LDA gives a sheet of alpha-germanium monosulfide (1 layer) an electron affinity of 3.64 eV. Experiment gives GeS (Pnma) an electron affinity of 4.11 eV (photoemission ionisation energy minus band gap). PBE gives the (010) surface plane of MnP-type nickel germanide (3.5 Å film) a density of states N(E) averaged over approximately E_F ± 0.4 eV of 0.665 states/eV per atom. PBEsol gives the neutral point defect V_C (site 2 of 3) in ZrTa4C5 (#166) (40-atom cell) a density of states N(E) averaged over approximately E_F ± 0.4 eV of 0.315 states/eV per atom. MACE-MPA-0 (machine-learned potential) gives In5PAsSb3 (#160) a V/N of 32.8 Å^3/atom. PBEsol gives AgTaO3 (silver tantalate) (#167) a V/N of 12.0 Å^3/atom. Experimentally, AgTaO3 (R3c) has a volume of 12.10 Å³/atom (diffraction). PBE gives the (11-20) surface of Li4PCl (R-3m) (4.2 Å film) a theoretical lowest direct bandgap of 1.643 eV. PBEsol gives Cd7HgSe6Te2 (#38) an a of 4.384 Å, a cell length b of 17.52 Å and a lattice parameter c of 12.34 Å. rev-vdW-DF2 gives a sheet of Sn2SSe (#11) (1 layer) a theoretical bandgap energy of 0.99 eV. r²SCAN predicts that a (10-10) film of Sr (about 11 Å thick, with Ba for the outermost Sr) has a vacuum work function of 2.37 eV. PBEsol gives a neutral Co-on-Si antisite (8-fold site) in Co3SeSi2S (R3m) (28-atom cell, from the pure elements) a formation energy E_f of 1.26 eV. PBEsol gives the (001) surface plane of BaSi (barium monosilicide) (#63) (16.4 Å film) a surface formation energy of 0.60 J m-2. r²SCAN gives the (010) surface plane of In4GaAlN6 (#8) (15.3 Å film) an electron affinity of 4.31 eV. r2SCANh gives CdZnO2 (#156) a theoretical widest band gap in the vicinity of the Fermi level of 1.190 eV and a theoretical highest occupied to lowest unoccupied eigenvalue gap of 1.190 eV. PBEsol predicts that LaCu2 (#191) has a V/N of 19.7 Å^3/atom. Measurements on it find a volume of 20.81 Å³/atom (diffraction). SCAN predicts that the neutral point defect V_O (site 4 of 4) in Ba3HfNb2O9 (#123) (30-atom cell, from the pure elements) (remark: doubtful: it includes the strain energy of another functional's geometry) has a formation energy E_f of 6.95 eV. PBEsol gives the neutral point defect V_Se (next to 2 Nb and 1 W) in NbW2MoSe8 (#25) (24-atom cell, from the pure elements) (remark: doubtful: it includes the strain energy of another functional's geometry) a formation energy E_f of 2.54 eV.